Formula & Symmetry & Case & experimental value & Theory & Remark & Volume [Å³ per atom] \\
\hline
AuCuNiSr & Pm & biaxially strained by +1% in the (100) plane & - & DFT (PBEsol) & - & 20.6 \\
C31H16Br2N9 & P-1 & at 3 GPa & C31H16Br2N9 (P-1) at ambient pressure: volume = 12.22 Å³/atom (293 K, diffraction) & rVV10 & doubtful: the cell isn't fully relaxed & 10.3 \\
Tl2Te & P-3m1 & - & Tl2Te (C2/c): volume = 32.68 Å³/atom (293 K, diffraction) & HSE06 hybrid DFT & - & 37.7 \\
Al5CuRh4 & P4/mmm & biaxially strained by -2.4% in the (001) plane & - & PET-OMat-S (machine-learned potential) & - & 13.2 \\
GaV2C & R-3m & - & - & HSE06 hybrid DFT & - & 11.7 \\
neptunium diarsenide (NpAs2) & Cmce & - & NpAs2 (P4/nmm): volume = 20.95 Å³/atom (diffraction) & DFT (PBEsol) & - & 20.4 \\
platinum(IV) fluoride (PtF4) & I4_1md & +1.5% uniaxial deformation along [110] & unstrained PtF4 (Fdd2): volume = 12.71 Å³/atom (293 K, diffraction) & PET-OMAD-S (machine-learned potential) & - & 13.0 \\
tantalum(IV) selenide (TaSe2) & Fmm2 & - & TaSe2 (P63/mmc): volume = 21.67 Å³/atom (diffraction) & r2SCAN+D3(BJ)-ATM & - & 22.6 \\
SnNi2Sb & P-6m2 & biaxially strained by +2.25% in the (11-20) plane & - & MS1 & - & 17.0 \\
Al6CrTi & P4/mmm & - & - & DFT (PBEsol) & - & 14.8 \\
Mg2Cd3AgCu2 & C222 & - & - & vdW-DF-C09 & - & 17.0 \\
TaV8 & I4/mmm & biaxially strained by +1.5% in the (001) plane & - & DFT (PBEsol) & - & 13.8 \\
KLiZn3O4 & Cm & - & - & DFT (PBEsol) & - & 12.3 \\
Ruddlesden-Popper Sr2TiO4 & I4/mmm & - & volume = 13.58 Å³/atom (diffraction) & SevenNet-0 (machine-learned potential) & - & 14.0 \\
Ni2Nb3 & P6_3/mmc & - & - & HSE06 hybrid DFT & - & 16.2 \\
Co2CrMn5Mo4 & C2/m & - & - & DFT (PBEsol) & - & 11.9 \\
18R-SnSe2 & R-3m & - & SnSe2 (P-3m1): volume = 25.73 Å³/atom (diffraction) & BEEF-vdW & - & 29.7 \\
Al3ScS4F4 & P3m1 & - & - & r2SCAN+D3(BJ) & - & 19.9 \\
FeNaSb2O6 & R3 & - & - & DFT (PBEsol) & not the ground state; doubtful: it relaxed to a cell whose proportions differ from the given one's by over 8% & 13.1 \\
Sr2HgGe & Fm-3m & - & - & DFT-LDA & - & 27.6 \\
CuCaO2 & Cmmm & biaxially strained by -1.5% in the (010) plane & - & DFT (PBEsol) & - & 11.3 \\
Zn5Mg2O7 & Imm2 & ordered, space group Imm2, 48% unlike pairs & - & MACE-MPA-0 (machine-learned potential) & - & 12.3 \\
Nb5WV4 & P4/mmm & - & - & r2SCAN meta-GGA & - & 16.0 \\
Cs2GeClBr5 & I4mm & - & - & r2SCAN meta-GGA & - & 34.6 \\
C8H20AuF6N4P & C2/m & 2 GPa & C8H20AuF6N4P (C2/m) at ambient pressure: volume = 9.40 Å³/atom (90 K, diffraction) & HSE06+D3 & - & 8.4 \\
lanthanum orthovanadate (LaVO4) & I4_1/a & - & LaVO4 (P21/c): volume = 13.91 Å³/atom (diffraction) & PET-OMAD-S (machine-learned potential) & - & 13.6 \\
Ni3PdSc4 & R-3m & biaxially strained by -2% in the (0001) plane & - & r2SCAN meta-GGA & - & 15.9 \\
PbSrTeO6 & P312 & - & - & MACE-MPA-0 (machine-learned potential) & - & 16.0 \\
Sn6Si3C & I-4m2 & 4 GPa & - & r2SCAN meta-GGA & - & 24.7 \\
LaAg2SbTe3S & Pm & - & - & PET-OMat-S+D3(BJ) (machine-learned potential) & - & 27.0 \\
PdCr3 & Pm-3n & - & - & DFT (PBEsol) & - & 12.2 \\
PbGeSeO6 & P312 & - & - & DFT (PBEsol) & - & 12.8 \\